First-principles data

* orthorhombic Ti<sub>2</sub>GeO<sub>6</sub> (space group #21), under uniaxial strain of +1.2% in the [100] direction: CHGNet 0.3.0 (machine-learned potential) V/N 19.3 Å^3/atom
* TiCoCu2 (space group Pmmm): PBE V/N 12.5 Å^3/atom
* monoclinic Ga<sub>2</sub>Al<sub>2</sub>As<sub>3</sub>Bi (space group #6), (001) biaxial strain, ε = +3%: GFN1-xTB (tight binding) V/N 27.4 Å^3/atom
* trigonal LaLuO<sub>3</sub> (lanthanum lutetium oxide) (space group #156), (0001) biaxial strain, ε = +1%: PBEsol V/N 14.4 Å^3/atom
* cubic Si<sub>3</sub>Ge<sub>5</sub> (space group #215), (001) biaxial strain, ε = +1%: LDA V/N 21.1 Å^3/atom
* tetragonal copper nickel lead sulfide (Cu<sub>2</sub>NiPbS<sub>4</sub>) (space group #82), under uniaxial strain of -0.8% in the [001] direction: revTPSS V/N 19.6 Å^3/atom
* monoclinic cobalt palladium nickel germanide (CoPd<sub>2</sub>NiGe<sub>4</sub>) (space group #6), (001) biaxial strain, ε = -1.5%: PBEsol V/N 14.2 Å^3/atom
* trigonal Mo<sub>2</sub>S<sub>3</sub>Se (space group #156), under uniaxial strain of -2% in the [0001] direction: PBE+D3(BJ) V/N 17.5 Å^3/atom
* tetragonal chromium molybdenum oxide (CrMoO<sub>6</sub>) (space group #123): PBEsol V/N 12.6 Å^3/atom
* orthorhombic Hf<sub>2</sub>ZrSiO<sub>8</sub> (space group #44): PET-OMat-S (machine-learned potential) V/N 11.6 Å^3/atom
* monoclinic Pd<sub>3</sub>IrGeSi<sub>3</sub> (space group #6): optB88-vdW V/N 15.7 Å^3/atom
* orthorhombic Nb<sub>2</sub>AsP (space group #44), (001) biaxial strain, ε = -0.75%: PBE V/N 16.8 Å^3/atom
* YSc2N3 (space group P-3m1), +2% uniaxial strain along [0001]: PET-OMat-S+D3(BJ) (machine-learned potential) V/N 12.4 Å^3/atom
* tetragonal lanthanum titanium aluminum oxide (LaTiAl<sub>2</sub>O<sub>6</sub>) (space group #121): PET-OMat-S (machine-learned potential) V/N 10.3 Å^3/atom
* tetragonal intermetallic Fe<sub>2</sub>PtNi<sub>9</sub> (space group #123), (001) biaxial strain, ε = +1%: MACE-MPA-0 (machine-learned potential) V/N 11.6 Å^3/atom
* ferroelectric lithium tantalate: LDA V/N 10.2 Å^3/atom [experimental value: volume = 10.57 Å³/atom (293 K, diffraction)]
* hexagonal InS (indium monosulfide) (space group #194), initially wurtzite: optB86b-vdW V/N 27.4 Å^3/atom [experimental value: InS (Pnnm): volume = 23.29 Å³/atom (diffraction)]
* rhombohedral AgBiSe2 (space group R-3m): PBEsol V/N 24.4 Å^3/atom [experimental value: volume = 24.77 Å³/atom (diffraction)]
* rhombohedral Al<sub>2</sub>NP (space group #160): MACE-MPA-0+D3(BJ) (machine-learned potential) V/N 14.8 Å^3/atom
* monoclinic Al<sub>4</sub>NPAs<sub>2</sub> (space group #8): PBEsol V/N 18.5 Å^3/atom
* WC (space group Fm-3m): PBE V/N 10.4 Å^3/atom [experimental value: WC (P-6m2): volume = 10.38 Å³/atom (diffraction)]
* rhombohedral indium gallium oxide (InGaO<sub>3</sub>) (space group #155), (11-20) biaxial strain, ε = -0.5%: PET-OMAD-S (machine-learned potential) V/N 11.2 Å^3/atom [experimental value: unstrained InGaO3 (P63/mmc): volume = 11.42 Å³/atom (diffraction)]
* monoclinic MoW<sub>3</sub>Se<sub>4</sub>Te<sub>4</sub> (space group #8): MACE-MPA-0+D3(BJ) (machine-learned potential) V/N 22.6 Å^3/atom
* alpha-tin (space group #227): GFN1-xTB (tight binding) V/N 34.4 Å^3/atom [experimental value: volume = 34.19 Å³/atom (diffraction)]
* GeSi2O6 (space group C222), -0.5% biaxial strain in the (001) plane: PET-OMat-S (machine-learned potential) V/N 14.8 Å^3/atom
* LaB6 (space group Pm-3m), at 8 GPa: PBEsol V/N 9.7 Å^3/atom [experimental value: LaB6 (Pm-3m) at ambient pressure: volume = 10.26 Å³/atom (diffraction)]
* M'-lutetium tantalate, (001) biaxial strain, ε = +2%: PBEsol V/N 12.1 Å^3/atom [experimental value: unstrained LuTaO4 (P2/c): volume = 11.92 Å³/atom (diffraction)]
* trigonal CdGeNBi (space group #156): PET-MAD-S 1.6 (machine-learned potential) V/N 23.3 Å^3/atom
* orthorhombic Ca<sub>2</sub>RuO<sub>4</sub> (dicalcium ruthenate) (space group #64), (001) biaxial strain, ε = -2%: PBEsol (remark: doubtful) V/N 12.0 Å^3/atom [experimental value: unstrained Ca2RuO4 (Pbca): volume = 12.69 Å³/atom (diffraction)]
* monoclinic indium aluminum arsenide (In<sub>6</sub>AlAs<sub>7</sub>) (space group #8), under uniaxial strain of +1.6% in the [100] direction: r2SCAN V/N 27.7 Å^3/atom
* trigonal Nb<sub>2</sub>SeTe<sub>3</sub> (space group #156): r2SCAN+D3(BJ) V/N 26.0 Å^3/atom
* orthorhombic intermetallic Co<sub>4</sub>HfZrNi<sub>4</sub> (space group #65): SevenNet-0 (machine-learned potential) V/N 13.3 Å^3/atom